DFT results

1. LaScIn2O6 (R-3), uniaxially strained by +1.6% along [11-20]: r2SCAN a-axis length 5.529 Å, unit cell dimension c 17.09 Å, volumetric mass density 5.551 g/cm3, mean nearest-neighbour distance 2.153 Å, shortest In–neighbor distance in the first coordination shell 2.114 Å, d_max from In to its first coordination shell 2.327 Å
2. Al2S2Te (I4_1md): LDA average high-frequency dielectric constant 6.178, long-wavelength refractive index n∞ averaged over polarisation directions 2.486, birefringence Δn (ne − no) -0.054
3. L12 FePt3 (Pm-3m), under biaxial strain of -0.8% in the (001) plane: HSE06 (remark: not the ground state) magnetization M 1.32 μB per atom [experiment: unstrained Fe0.25Pt0.75 (alloy, Fm-3m): saturation moment per atom 0.94 μB (4.2 K, magnetization)]
4. InB3As2Sb2 (P-4m2), same cell size and shape as InB3P2Sb2: r2SCAN (remark: without LO-TO splitting) highest Γ-point phonon frequency 657 cm^-1